Simulation summary

| formula | symmetry | system | method | atomic volume [Å^3/atom] | observed |
|---|---|---|---|---|---|
| W6Si3C2N | P2, No. 3 | ε_biax = +1% in the (001) plane | r²SCAN | 13.2 | - |
| Hf2SnO | Fdd2, No. 43 | at 6 GPa | MS-PBEl | 17.3 | - |
| HfGeO4 | Cmmm | - | rev-vdW-DF2 | 11.2 | HfGeO4 (I41/a): volume = 10.34 Å³/atom (diffraction) |
| SnCd3STe3 | P3m1, No. 156 | ε_biax = -1.6% in the (11-20) plane | HSE | 33.5 | - |